Simulation summary

According to r2SCAN, orthorhombic Ca$_4$Ni (No. 72) has a local magnetic moment on Ni of 0.23 μ_B. At the r²SCAN+U level, MoFeMn2O6 (P1, #1) shows a local magnetic moment on Fe of 3.88 μ_B and a local magnetic moment on Mo of -0.41 μ_B. As measured, MoFeMn2O6 (R3) has an ordered moment of 3.4 μB (for Fe, 10 K, powder neutron diffraction) and an ordered moment of 1.1 μB (for Mo, 10 K, powder neutron diffraction). At the r2SCAN level, monoclinic NiIrGa (No. 12) shows a local magnetic moment on Ir of 0.13 μ_B. According to r²SCAN+U, orthorhombic Rb$_2$VO$_3$ (No. 63) has a local magnetic moment on V of 0.75 μ_B. According to r2SCAN, monoclinic Rb$_2$CuZn$_3$F$_{12}$ (No. 11) has a local magnetic moment on Cu of 1.15 μ_B. According to r²SCAN+rVV10, K4Sc3UTe8 (R-3m) has a local magnetic moment on Sc of 0.03 μ_B and a local magnetic moment on U of 2.73 μ_B. According to r²SCAN+U, monoclinic Sr$_2$PuVO$_6$ (No. 14) has a local magnetic moment on Pu of 3.51 μ_B and a local magnetic moment on V of 0.84 μ_B. At the r2SCAN level, SrPaMoO6 (P-31c) shows a local magnetic moment on Pa of 0.08 μ_B and a local magnetic moment on Mo of 0.50 μ_B. According to r²SCAN+U, Ba2La4CuPtO10 (Cmmm) has a local magnetic moment on Cu of 0.63 μ_B. According to r2SCAN, orthorhombic GdBiF$_6$ (No. 38) has a local magnetic moment on Gd of 6.89 μ_B. At the r2SCAN level, monoclinic Gd$_3$AmS$_6$ (No. 11) shows a local magnetic moment on Am of 5.94 μ_B. According to r2SCAN, monoclinic RhPd$_2$Pt$_2$ (No. 12) has a local magnetic moment on Rh of 1.15 μ_B, a local magnetic moment on Pd of 0.37 μ_B and a local magnetic moment on Pt of 0.44 μ_B. According to r²SCAN+U+rVV10, roubaultite (Cu$_2$U$_3$O$_8$(CO$_3$)$_2$(OH)$_2$·4H$_2$O) has a local magnetic moment on Cu of 0.75 μ_B. At the r2SCAN level, V8Fe (I4/mmm) shows a local magnetic moment on Fe of -1.64 μ_B. According to r²SCAN+U, tetragonal CuMg$_{30}$TiO$_{32}$ (No. 123) has a local magnetic moment on Ti of 0.68 μ_B. At the r2SCAN level, orthorhombic CuMnIrS$_4$ (No. 74) shows a local magnetic moment on Cu of -0.10 μ_B, a local magnetic moment on Mn of 3.26 μ_B and a local magnetic moment on Ir of -0.06 μ_B.